DFT results

Calculations on GeSnSi₄N₈ in P1, No. 1 (+2.4% uniaxial strain along [100]) with GFN1-xTB (tight binding) yield an energy relative to the unstrained cell of 4.596 meV/atom and a uniaxial stress, positive in tension of 5.501 GPa.
With DFT (PBEsol), we obtain for PbTiCSn in Pmm2, No. 25 (at 1 GPa) a density of states within about 0.2 eV of the Fermi level of 0.584 states/eV per atom.
Calculations on MoSSe in P-6m2 (+3% uniaxial strain along [11-20]) with GFN1-xTB (tight binding) (remark: doubtful: it relaxed to a cell whose proportions differ from the given one's by over 8%) yield a computed band gap of 0.4 eV. In experiments on MoSSe (Janus 1H monolayer, P3m1), the optical gap is 1.75 eV (monolayer, 77 K, photoluminescence).
Calculations on Cd5Zn3SSe7 in R3m with DFT (PBEsol) yield a volume of 26 Å³/atom.
With MACE-MPA-0 (machine-learned potential), we obtain for In₂AlAsSb₂ in P3m1, No. 156 (-0.8% biaxial strain in the (0001) plane) a volume of 31 Å³/atom.
With DFT-LDA, we obtain for InGaAsSb in R3m, No. 160 (+1.5% biaxial strain in the (0001) plane) a volume of 28 Å³/atom.
Calculations on In₄NP₂As in R3m, No. 160 with DFT-LDA (remark: doubtful: it includes the strain energy of another functional's geometry) yield an energy of formation of 0.0 eV/atom.
With DFT (PBE), we obtain for YTe in P-6m2 (+2.25% biaxial strain in the (0001) plane) a lowest optical phonon at the zone centre (negative if imaginary) of 147.8 cm⁻¹.